DFT results

Formula  Symmetry  Case  Functional  Volume [A^3/atom]  experimental value
Cd2 O8 Sn3  C2/m  at 1.5 GPa  DFT (PBEsol)  13  -
Ag2 Cs1 K1 S4 Zr1  P2  +1.2% biaxial strain in the (010) plane  PET-OMat-S (machine-learned potential)  30  -
Tl2SrPb2Se4  C2/m  -  DFT (r2SCAN)  33  -
Fr1 Na1 Se1  P4/nmm  -  PET-MAD-S 1.6 (machine-learned potential)  35  -
argentous fluoride  P63/mmc  +1.2% biaxial strain in the (0001) plane  DFT (PBEsol)  14  unstrained AgF (Fm-3m): volume = 14.89 Å³/atom (diffraction)
Au2 Y3  Cmmm  -  DFT (r2SCAN)  27  Au2 Y3 (P4/mbm): volume = 25.38 Å³/atom (293 K, diffraction)
strontium orthogermanate  Fddd  -  hybrid DFT (HSE06)  16  -
Pb3 S2 Se1  C2/c  -2.4% biaxial strain in the (001) plane  DFT (LDA)  25  -
Cu2ZnSnS2Se2  Fmm2  -  DFT (PBEsol)  21  -
Ag1 Au4 Ba2 Cd2 Zn1  C222  -  DFT (r2SCAN)  25  -
Mo1 Rh1 Ta6  Cmmm  -  DFT (LDA)  16  -
Al1 Ni1 Pd1 Ti1  F-43m  -  AM05  14  -